In2CoNiSb2 [R3m] by GGA-PBEsol -> DOS near EF (about ±0.2 eV) 0.360 states/eV per atom
HfZrVN2 [Cm], on the lattice of HfZrTiN2 by GGA-PBEsol -> DOS near EF (about ±0.2 eV) 0.425 states/eV per atom
Y4AsN2Se [P2/m] by GGA-PBEsol -> DOS near EF (about ±0.2 eV) 0.255 states/eV per atom, G_VRH 73.88 GPa, VRH-averaged elastic modulus E 183.3 GPa, Poisson's ratio (Voigt–Reuss–Hill average) 0.241, aggregate compressional wave velocity VP 5.978 km/s, polycrystalline transverse sound velocity 3.492 km/s
Hf2ZrVN4 [Pmmm] by r²SCAN -> DOS near EF (about ±0.2 eV) 0.265 states/eV per atom, spin polarisation of the electronic states near the Fermi level -6.93 %, G_VRH 167.0 GPa, VRH-averaged elastic modulus E 412.8 GPa, largest atomic spin magnetic moment 1.952 Bohr magnetons, Poisson's ratio (Voigt–Reuss–Hill average) 0.236
Ni5Ag3 [Cmmm], cell parameters taken from Ni5Cu3 by HSE12s -> DOS near EF (about ±0.2 eV) 0.246 states/eV per atom, spin polarisation of the electronic states near the Fermi level -8.38 %, largest atomic spin magnetic moment 1.038 Bohr magnetons
Hf4GaGeC2 [P-6m2] by GGA-PBEsol -> DOS near EF (about ±0.2 eV) 0.332 states/eV per atom
α′-Ag3In [Pm-3m], +1.2% uniaxial deformation along [111] by MVS -> DOS near EF (about ±0.2 eV) 0.285 states/eV per atom, Fermi-surface average of vF 12.89 10⁵ m/s
cubic perovskite SrNbO3, pressurized to 5 GPa by MS0 -> DOS near EF (about ±0.2 eV) 0.230 states/eV per atom
SrNbF6 [Fm-3m], -3.6% strain along [110], no Poisson relaxation by GGA-PBEsol -> DOS near EF (about ±0.2 eV) 1.684 states/eV per atom, energy relative to the unstrained structure 8.024 meV per atom, uniaxial stress σ (positive in tension) -3.101 GPa
V2CrMo [P4/mmm] by r²SCAN+rVV10 -> DOS near EF (about ±0.2 eV) 0.872 states/eV per atom, Fermi-surface average of vF 4.988 10⁵ m/s
TiV2Mo [Fm-3m] by HISS -> DOS near EF (about ±0.2 eV) 1.362 states/eV per atom, Fermi-surface average of vF 4.358 10⁵ m/s
FeCo2Ni2 [R3m], -1.5% (0001) biaxial strain by HSE -> DOS near EF (about ±0.2 eV) 0.294 states/eV per atom, spin polarisation of the electronic states near the Fermi level -27.72 %, largest atomic spin magnetic moment 3.145 Bohr magnetons
Fe3Al [Fm-3m], +0.75% uniaxial deformation along [110] by MS-B86bl (remark: doubtful: the cells may differ in a second way, such as a distortion that only some of them made, so their differences needn't come from the stated change) -> DOS near EF (about ±0.2 eV) 0.743 states/eV per atom, Fermi-surface average of vF 3.129 10⁵ m/s, spin polarisation of the electronic states near the Fermi level -46.38 %, largest atomic spin magnetic moment 2.418 Bohr magnetons, energy relative to the unstrained structure -9.881 meV per atom, uniaxial stress σ (positive in tension) -8.876 GPa [expt.: unstrained Fe3Al (Fm-3m): ordered moment = 1.5 μB (for Fe)]
NbMo8 [I4/mmm] by HSE -> DOS near EF (about ±0.2 eV) 0.405 states/eV per atom
CoPd4Zn [P4/mmm] by GGA-PBEsol -> DOS near EF (about ±0.2 eV) 0.773 states/eV per atom, spin polarisation of the electronic states near the Fermi level -53.76 %, largest atomic spin magnetic moment 2.033 Bohr magnetons, volumetric magnetocrystalline anisotropy Kmc (positive for easy axis, negative for easy plane) -0.711 MJ/m³, orbital magnetic moment of the most magnetic element 0.104 Bohr magnetons, G_VRH 68.27 GPa
TaNiGa [P-62m], on the lattice of ZrNiGa by r²SCAN -> DOS near EF (about ±0.2 eV) 0.841 states/eV per atom
TiMn2Mg [P4/mmm] by GGA-PBEsol (remark: doubtful) -> DOS near EF (about ±0.2 eV) 0.900 states/eV per atom, Fermi-surface average of vF 2.511 10⁵ m/s, spin polarisation of the electronic states near the Fermi level -53.80 %, largest atomic spin magnetic moment 2.248 Bohr magnetons, spin-orbit-induced magnetic anisotropy energy (positive for an easy axis) -0.006 meV per atom, volumetric magnetocrystalline anisotropy Kmc (positive for easy axis, negative for easy plane) -0.074 MJ/m³
RaSr2RhO5 [Immm] by OFR2 (remark: doubtful: the average over energy may be far from the value at the Fermi level itself, and can even change the other way) -> DOS near EF (about ±0.2 eV) 0.511 states/eV per atom
Si5CSn4 [R3m] by optPBE-vdW -> DOS near EF (about ±0.2 eV) 0.076 states/eV per atom
NaAuTe2 [C2/m], -1% (001) biaxial strain by r²SCAN+rVV10 -> DOS near EF (about ±0.2 eV) 0.161 states/eV per atom, Fermi-surface average of vF 8.102 10⁵ m/s
MoCu5 [Cmmm], cell parameters taken from MoNi5 by SOGGA -> DOS near EF (about ±0.2 eV) 0.918 states/eV per atom
Sc2NiCu2 [I4/mmm] by vdW-DF3-opt2 -> DOS near EF (about ±0.2 eV) 0.510 states/eV per atom
ordered Sr0.2Ca0.8Ag [P4/mmm], +1% biaxial strain in (001), no Poisson relaxation by r²SCAN (remark: doubtful) -> DOS near EF (about ±0.2 eV) 0.684 states/eV per atom
CoB [Pnma], applied [100]–[010] shear of +4.5% by GGA-PBEsol (remark: doubtful: the average over energy may be far from the value at the Fermi level itself, and can even change the other way) -> DOS near EF (about ±0.2 eV) 0.185 states/eV per atom